MgScPtZn [F-43m, #216]
functional: r2SCAN meta-GGA
lowest optical phonon at the zone centre (negative if imaginary): 89.08 cm⁻¹
electron-phonon coupling constant λ: 0.428
electrons' mean free path at 300 K: 6.658 nm

Ag3Ga [P-6m2]
functional: DFT-LDA
density of states within about 0.2 eV of the Fermi level: 0.231 states/eV per atom
mean Fermi velocity: 10.55 10⁵ m/s

caesium silver bismuth chloride double perovskite, under biaxial strain of -1.6% in the (001) plane
functional: rev-vdW-DF2
energy relative to the unstrained cell: 2.933 meV/atom
mean in-plane stress, positive in tension: -0.971 GPa

delafossite AgAlO2 [R-3m]
functional: SCAN+rVV10
volume: 10.9 Å³ per atom
expt.: AgAlO2 (P63/mmc): volume = 11.09 Å³/atom (diffraction)

In2PbBr2I2 [C2/m, #12], under biaxial strain of +0.8% in the (100) plane
functional: M05
calculated band gap: 2.95 eV

ilmenite-type MnNiO3
functional: PBEsol+SOC
largest spin moment on one atom: 2.507 μB
largest orbital moment on one atom, in size: 0.112 μB
expt.: ordered moment = 2.2 μB (for Mn, neutron diffraction)

ZnSiN2 [I-42d]
functional: DFT-LDA
volume: 9.9 Å³ per atom

Sn3MnO [Pm-3m, #221]
functional: MACE-MPA-0 (machine-learned potential)
volume: 21.2 Å³ per atom

Al3Ga2Sb2As3 [Cm, #8]
functional: r2SCAN meta-GGA
volume: 25.2 Å³ per atom

Al5P3As2 [Imm2]
functional: r2SCAN meta-GGA
energy of formation: -0.70 eV per atom

YZn3N3 [P6_3/mmc, #194]
functional: r2SCAN meta-GGA
volume: 12.3 Å³ per atom

Ga3AlN2As2 [Cmm2, #35]
functional: r2SCAN meta-GGA
density of states within about 0.2 eV of the Fermi level: 0.131 states/eV per atom

Mg2SiO4 [Fd-3m], +3% biaxial strain in the (110) plane, other dimensions held
functional: DFT (PBEsol)
lowest optical phonon at the zone centre (negative if imaginary): 168.6 cm⁻¹
mean electronic relative permittivity: 3.160
long-wavelength refractive index (mean over directions): 1.778
expt.: unstrained Mg2SiO4 (forsterite): refractive index = 1.67 (at 589 nm, single value for birefringent crystal)

AgICl6 [Fm-3m, #225]
functional: SCAN
volume: 33.6 Å³ per atom

HfTaAg [P4/nmm, #129]
functional: DFT (PBEsol)
elastic constant C33: 202.6 GPa
elastic constant C44: 83.19 GPa
Drude plasma energy (mean over directions): 4.825 eV
Drude plasma energy (in the basal plane): 5.281 eV
Drude plasma energy (along c): 3.750 eV
resistivity times mean free path, ρλ (mean over directions): 9.830 10⁻¹⁶ Ω m²

C3IN [P2_1/m, #11], with the lattice vectors of C3BrN
functional: HSE06+D3
remark: without LO-TO splitting
top optical phonon: 2391 cm⁻¹

BaHgAsH [P4/nmm], -0.5% biaxial strain in the (001) plane
functional: PET-MAD-S 1.6 (machine-learned potential)
energy relative to the unstrained cell: 0.134 meV/atom
mean in-plane stress, positive in tension: -0.186 GPa

AuAg [I4_1/amd, #141]
functional: MACE-MPA-0 (machine-learned potential)
energy of formation: -0.05 eV per atom
expt.: Ag0.5Au0.5 (alloy, Fm-3m): formation enthalpy = -0.95 kcal/mol (solid solution)

VAl [Cmcm, #63]
functional: PBEsol+DMFT
largest lasting moment of a d shell in the paramagnet: 0.332 μB
largest instantaneous moment of a d shell: 1.965 μB
mass enhancement of the quasiparticles: 1.385

dolomite (CaMgC2O6), uniaxially strained by +0.5% along [0001]
functional: DFT (PBEsol)
remark: without LO-TO splitting
top optical phonon: 1441 cm⁻¹
expt.: unstrained CaMgC2O6 (R-3): highest zone-centre phonon = 1441 cm⁻¹ (295 K, Raman)

In3Sb2 [P-3m1, #164]
functional: HSE06 hybrid DFT
calculated band gap: 0.00 eV

MgGaAlO4 [R3m, #160], with the lattice vectors of MgInAlO4
functional: evGW@r2SCAN
calculated smallest direct gap: 4.984 eV

MoRh [P2/m, #10]
functional: DFT (PBEsol)
lowest optical phonon at the zone centre (negative if imaginary): 120.2 cm⁻¹

Cu4SnSb [R-3m, #166]
functional: PET-OMAD-S (machine-learned potential)
energy of formation: 0.12 eV per atom

Ti3ZnAl2 [P4/mmm, #123]
functional: DFT-LDA
volume: 15.0 Å³ per atom

HfFe2Pd9 [P-3m1, #164]
functional: optPBE-vdW
remark: not the ground state
volume: 15.4 Å³ per atom

AuAg4 [I4/m, #87], at p = 10 GPa
functional: DFT-LDA
volume: 15.3 Å³ per atom

α-titanium [P6_3/mmc, #194]
functional: GFN1-xTB (tight binding)
remark: without LO-TO splitting
top optical phonon: 307 cm⁻¹

Sn2GeSe3 [P3m1, #156], under biaxial strain of +1.6% in the (11-20) plane, other dimensions fixed
functional: SOGGA11
remark: doubtful
energy relative to the unstrained cell: 5.514 meV/atom
mean in-plane stress, positive in tension: 2.451 GPa

Al5N2P2As [Imm2]
functional: DFT-LDA
remark: doubtful
hole mass (harmonic mean over directions): 0.502 m_e

Ba2CoGa [R3m, #160]
functional: DFT (PBEsol)
remark: without LO-TO splitting
top optical phonon: 201 cm⁻¹

IrPdCuGa [F-43m], at 2.5 GPa
functional: MS2
density of states within about 0.2 eV of the Fermi level: 0.354 states/eV per atom
mean Fermi velocity: 5.621 10⁵ m/s